Relaxed structures from a DFT study of interstitial C in MgO (Fm-3m)

They can include metastable forms, forms that only their symmetry keeps from distorting, and reference structures, such as a clean host or a free molecule. Many lattices were held, and may come from another functional.

A supercell with the defect (1 C, 32 Mg and 32 O atoms, charge +4), relaxed in r2SCAN:
65
Lattice="0 8.3859 0 -8.3859 0 0 0 0 8.3859" pbc="T T T"
Mg -4.111 0 0
Mg -2.132 2.132 0.008
Mg -6.288 2.178 0.001
Mg 0 4.111 0
Mg -4.156 4.156 0.008
Mg -2.178 6.288 0
Mg -0.215 0.215 0.214
Mg -6.074 6.074 0.215
Mg -2.132 0.008 2.133
O -6.304 2.061 2.061
Mg -4.19 2.098 2.098
O -2.087 2.088 2.088
Mg -0.008 2.133 2.132
O -8.37 4.228 2.061
Mg -6.281 4.156 2.133
O -4.201 4.201 2.088
Mg -2.098 4.191 2.098
O -6.299 6.299 2.109
Mg -4.156 6.281 2.133
O -2.061 6.305 2.061
O -8.376 8.376 2.108
O -4.227 8.37 2.061
Mg -6.288 0.001 2.177
Mg 0 6.288 2.178
Mg 0 0 4.111
Mg -6.288 6.288 4.111
Mg -4.156 0.008 4.156
O -8.37 2.061 4.228
Mg -6.281 2.132 4.156
O -4.201 2.088 4.201
Mg -2.098 2.098 4.191
O -6.304 4.228 4.228
Mg -4.19 4.19 4.19
O -2.087 4.201 4.201
Mg -0.008 4.156 4.156
O -8.376 6.299 4.18
O -4.227 6.305 4.228
Mg -2.132 6.281 4.156
O -6.299 8.376 4.18
O -2.061 8.37 4.228
Mg -6.074 0.214 6.074
Mg -0.215 6.074 6.074
Mg -2.178 0 6.288
O -6.299 2.108 6.299
Mg -4.156 2.132 6.281
O -2.061 2.061 6.305
Mg 0 2.177 6.288
Mg -6.288 4.111 6.288
O -8.376 4.18 6.299
O -4.227 4.227 6.305
Mg -2.133 4.156 6.281
Mg -4.111 6.288 6.288
O -2.109 6.299 6.299
O -4.18 8.376 6.299
O -6.521 6.52 6.52
O -8.154 8.154 6.521
C -7.337 7.337 7.337
O -8.154 6.52 8.154
O -6.52 8.154 8.154
O -8.376 2.109 8.376
O -4.227 2.061 8.37
O -6.299 4.18 8.376
O -2.061 4.227 8.37
O -4.18 6.299 8.376
O -2.109 8.376 8.376

A supercell with the defect (1 C, 108 Mg and 108 O atoms, charge +4), relaxed in r2SCAN:
217
Lattice="0 12.5789 0 -12.5789 0 0 0 0 12.5789" pbc="T T T"
O -6.271 0 0
Mg -4.225 0.015 0.015
Mg -6.273 2.112 0.006
Mg -2.157 2.157 0.005
O -10.483 4.211 0
Mg -8.37 4.209 0.006
Mg -4.204 4.204 0.006
Mg -0.015 4.225 0.015
Mg -10.467 6.257 0.015
Mg -6.278 6.278 0.006
Mg -2.111 6.273 0.006
O 0 6.271 0
Mg -8.325 8.325 0.006
Mg -4.209 8.371 0.006
Mg -6.257 10.467 0.015
O -4.211 10.483 0
Mg -0.229 0.228 0.229
Mg -10.254 10.253 0.228
O -10.5 2.048 2.048
O -12.561 8.434 2.048
O -2.048 10.5 2.048
O -8.434 12.561 2.048
Mg -6.273 0.006 2.112
Mg -8.386 2.096 2.096
O -6.302 2.087 2.087
Mg -4.204 2.108 2.108
O -2.084 2.084 2.084
O -12.575 4.196 2.099
Mg -10.476 4.209 2.112
O -8.396 4.181 2.087
Mg -6.289 4.194 2.104
O -4.192 4.192 2.094
Mg -2.108 4.204 2.108
O -10.486 6.286 2.099
Mg -8.374 6.279 2.108
O -6.291 6.291 2.094
Mg -4.193 6.289 2.104
O -2.087 6.302 2.087
Mg -0.006 6.273 2.112
O -8.398 8.398 2.084
Mg -6.279 8.374 2.108
O -4.18 8.396 2.087
Mg -2.096 8.386 2.096
O -10.492 10.491 2.126
O -6.286 10.486 2.099
Mg -4.209 10.477 2.112
O -12.57 12.569 2.127
O -4.196 12.576 2.099
Mg -2.157 0.006 2.157
Mg -0.006 2.157 2.157
Mg -10.477 8.325 2.157
Mg -12.577 10.484 2.223
Mg -8.325 10.477 2.157
Mg -10.485 12.576 2.223
O -10.483 0 4.211
Mg -8.371 0.006 4.209
Mg -4.204 0.006 4.204
Mg -0.015 0.015 4.225
O -12.576 2.099 4.196
Mg -10.477 2.112 4.209
O -8.396 2.087 4.181
Mg -6.289 2.104 4.194
O -4.192 2.094 4.192
Mg -2.108 2.108 4.204
O -10.484 4.186 4.186
Mg -8.378 4.194 4.193
O -6.292 4.19 4.19
Mg -4.197 4.197 4.197
O -2.094 4.192 4.192
Mg -0.006 4.204 4.204
O -12.577 6.296 4.186
Mg -10.476 6.278 4.204
O -8.389 6.291 4.192
Mg -6.286 6.286 4.197
O -4.19 6.292 4.19
Mg -2.104 6.289 4.193
O -10.486 8.383 4.196
Mg -8.374 8.374 4.203
O -6.291 8.389 4.192
Mg -4.194 8.378 4.193
O -2.087 8.396 4.181
Mg -0.006 8.37 4.209
Mg -10.467 10.467 4.225
O -8.384 10.486 4.196
Mg -6.278 10.477 4.204
O -4.186 10.484 4.186
Mg -2.112 10.477 4.209
O 0 10.483 4.211
O -6.296 12.577 4.186
O -2.099 12.576 4.196
Mg -10.467 0.015 6.257
Mg -6.278 0.006 6.278
Mg -2.112 0.006 6.273
O 0 0 6.271
O -10.486 2.099 6.286
Mg -8.374 2.108 6.279
O -6.291 2.094 6.291
Mg -4.193 2.104 6.289
O -2.087 2.087 6.302
Mg -0.006 2.112 6.273
O -12.577 4.186 6.296
Mg -10.476 4.204 6.278
O -8.388 4.192 6.291
Mg -6.286 4.197 6.286
O -4.19 4.19 6.292
Mg -2.104 4.193 6.289
O -10.484 6.296 6.296
Mg -8.378 6.289 6.289
O -6.292 6.292 6.292
Mg -4.197 6.286 6.285
O -2.094 6.291 6.29
Mg -0.006 6.278 6.278
O -12.576 8.383 6.286
Mg -10.477 8.37 6.274
O -8.396 8.396 6.302
Mg -6.289 8.378 6.289
O -4.192 8.388 6.29
Mg -2.108 8.374 6.278
O -10.483 10.483 6.271
Mg -8.371 10.477 6.274
O -6.296 10.484 6.296
Mg -4.204 10.476 6.278
O -2.099 10.486 6.286
Mg -0.015 10.467 6.257
O -8.384 12.576 6.286
O -4.186 12.577 6.296
Mg -8.325 0.006 8.325
Mg -10.477 2.157 8.325
Mg -0.005 8.325 8.325
Mg -10.485 10.485 8.259
Mg -2.157 10.477 8.325
Mg -12.577 12.577 8.259
Mg -4.209 0.006 8.37
O -12.561 2.048 8.434
O -8.398 2.084 8.398
Mg -6.278 2.108 8.374
O -4.181 2.087 8.396
Mg -2.096 2.096 8.386
O -10.486 4.196 8.383
Mg -8.374 4.204 8.374
O -6.291 4.192 8.388
Mg -4.193 4.193 8.378
O -2.087 4.181 8.395
Mg -0.006 4.209 8.37
O -12.576 6.286 8.383
Mg -10.477 6.273 8.37
O -8.396 6.302 8.396
Mg -6.289 6.289 8.378
O -4.192 6.291 8.388
Mg -2.108 6.279 8.374
O -10.5 8.434 8.434
Mg -8.386 8.386 8.386
O -6.302 8.396 8.396
Mg -4.204 8.374 8.374
O -2.084 8.398 8.398
O -12.57 10.492 8.356
O -8.434 10.5 8.434
Mg -6.273 10.477 8.371
O -4.196 10.486 8.383
O -10.492 12.569 8.356
O -6.286 12.576 8.383
O -2.048 12.561 8.434
Mg -10.254 0.228 10.254
Mg -0.229 10.253 10.253
Mg -6.257 0.015 10.467
O -4.211 0 10.483
O -2.048 2.048 10.5
O -10.491 2.126 10.492
O -6.286 2.099 10.486
Mg -4.209 2.112 10.477
Mg -12.577 2.223 10.484
Mg -8.325 2.157 10.477
Mg -10.467 4.225 10.467
O -8.383 4.196 10.486
Mg -6.278 4.204 10.476
O -4.186 4.186 10.484
Mg -2.112 4.209 10.477
O 0.001 4.211 10.483
O -10.483 6.271 10.483
Mg -8.37 6.273 10.476
O -6.296 6.296 10.484
Mg -4.204 6.278 10.476
O -2.099 6.286 10.485
Mg -0.015 6.257 10.467
Mg -10.484 8.259 10.485
Mg -2.157 8.325 10.477
O -12.57 8.355 10.491
O -8.434 8.434 10.5
Mg -6.273 8.371 10.476
O -4.196 8.383 10.485
Mg -8.259 10.484 10.485
O -6.271 10.483 10.483
Mg -4.225 10.467 10.467
O -2.126 10.491 10.491
O -8.356 12.57 10.491
Mg -2.223 12.577 10.484
O -10.716 10.716 10.716
O -12.345 12.344 10.716
C -11.531 11.53 11.531
O -12.345 10.716 12.345
O -10.716 12.344 12.345
O -8.434 2.048 12.561
O -12.569 2.126 12.57
O -4.196 2.099 12.576
Mg -10.484 2.223 12.576
O -6.296 4.186 12.577
O -2.099 4.196 12.576
O -8.383 6.286 12.575
O -4.186 6.296 12.577
Mg -12.576 8.259 12.577
O -10.491 8.355 12.569
O -6.286 8.383 12.575
O -2.048 8.434 12.561
O -8.356 10.491 12.57
Mg -2.223 10.485 12.577
Mg -8.259 12.577 12.576
O -2.126 12.57 12.569

A supercell with the defect (1 C, 32 Mg and 32 O atoms, charge +4), relaxed in HSE06 with r2SCAN's correction to the forces for the k-mesh:
65
Lattice="0 8.3936 0 -8.3936 0 0 0 0 8.3936" pbc="T T T"
Mg -4.115 0 0
Mg -2.136 2.136 0.008
Mg -6.295 2.18 0
Mg 0 4.115 0
Mg -4.159 4.159 0.008
Mg -2.18 6.295 0
Mg -0.217 0.217 0.217
Mg -6.078 6.078 0.217
Mg -2.136 0.008 2.136
O -6.311 2.062 2.062
Mg -4.194 2.1 2.1
O -2.09 2.089 2.089
Mg -0.008 2.136 2.136
O -8.378 4.232 2.062
Mg -6.286 4.159 2.136
O -4.205 4.205 2.089
Mg -2.1 4.194 2.1
O -6.304 6.304 2.111
Mg -4.159 6.286 2.136
O -2.062 6.31 2.062
O -8.384 8.384 2.111
O -4.232 8.377 2.062
Mg -6.295 0 2.18
Mg 0 6.295 2.18
Mg 0 0 4.114
Mg -6.295 6.295 4.114
Mg -4.159 0.008 4.159
O -8.378 2.062 4.232
Mg -6.286 2.135 4.159
O -4.205 2.089 4.205
Mg -2.1 2.1 4.194
O -6.31 4.232 4.232
Mg -4.194 4.194 4.194
O -2.089 4.205 4.205
Mg -0.008 4.159 4.159
O -8.384 6.304 4.183
O -4.232 6.31 4.232
Mg -2.136 6.286 4.159
O -6.304 8.384 4.183
O -2.062 8.377 4.232
Mg -6.078 0.216 6.078
Mg -0.216 6.078 6.078
Mg -2.18 0 6.295
O -6.304 2.111 6.304
Mg -4.159 2.135 6.287
O -2.062 2.062 6.31
Mg 0 2.18 6.295
Mg -6.295 4.114 6.295
O -8.384 4.183 6.304
O -4.232 4.232 6.31
Mg -2.135 4.159 6.286
Mg -4.114 6.294 6.295
O -2.111 6.304 6.304
O -4.183 8.384 6.304
O -6.534 6.534 6.534
O -8.156 8.156 6.534
C -7.345 7.345 7.345
O -8.156 6.534 8.156
O -6.534 8.156 8.156
O -8.384 2.111 8.384
O -4.232 2.062 8.378
O -6.304 4.183 8.384
O -2.062 4.232 8.377
O -4.183 6.304 8.384
O -2.111 8.384 8.384

A supercell with the defect (1 C, 32 Mg and 32 O atoms, charge +4), relaxed in PBEsol with r2SCAN's correction to the forces for the k-mesh:
65
Lattice="0 8.4158 0 -8.4158 0 0 0 0 8.4158" pbc="T T T"
Mg -4.129 -0.001 -0.001
Mg -2.141 2.141 0.008
Mg -6.312 2.182 -0.001
Mg 0.001 4.129 -0.001
Mg -4.17 4.17 0.008
Mg -2.182 6.312 -0.001
Mg -0.218 0.218 0.217
Mg -6.094 6.093 0.218
Mg -2.141 0.008 2.141
O -6.327 2.067 2.067
Mg -4.206 2.105 2.105
O -2.095 2.095 2.095
Mg -0.008 2.141 2.141
O -8.4 4.244 2.068
Mg -6.303 4.17 2.141
O -4.216 4.216 2.095
Mg -2.106 4.206 2.106
O -6.321 6.321 2.118
Mg -4.17 6.303 2.141
O -2.068 6.327 2.068
O -8.406 8.406 2.118
O -4.244 8.4 2.067
Mg -6.312 -0.001 2.182
Mg 0.001 6.312 2.182
Mg 0.001 -0.001 4.129
Mg -6.312 6.312 4.129
Mg -4.17 0.008 4.17
O -8.4 2.067 4.244
Mg -6.303 2.141 4.17
O -4.216 2.095 4.216
Mg -2.105 2.105 4.206
O -6.327 4.244 4.244
Mg -4.206 4.206 4.206
O -2.095 4.216 4.216
Mg -0.008 4.17 4.17
O -8.406 6.321 4.193
O -4.244 6.327 4.244
Mg -2.141 6.303 4.17
O -6.321 8.406 4.193
O -2.067 8.4 4.244
Mg -6.093 0.218 6.093
Mg -0.218 6.093 6.094
Mg -2.182 -0.001 6.312
O -6.321 2.118 6.321
Mg -4.17 2.141 6.303
O -2.067 2.067 6.327
Mg 0.001 2.182 6.312
Mg -6.312 4.129 6.312
O -8.406 4.193 6.321
O -4.244 4.244 6.327
Mg -2.141 4.17 6.303
Mg -4.129 6.312 6.312
O -2.118 6.321 6.321
O -4.193 8.406 6.321
O -6.546 6.546 6.546
O -8.181 8.181 6.546
C -7.363 7.363 7.363
O -8.181 6.546 8.18
O -6.546 8.181 8.181
O -8.406 2.118 8.406
O -4.244 2.067 8.4
O -6.321 4.193 8.406
O -2.068 4.244 8.4
O -4.193 6.321 8.406
O -2.118 8.406 8.406
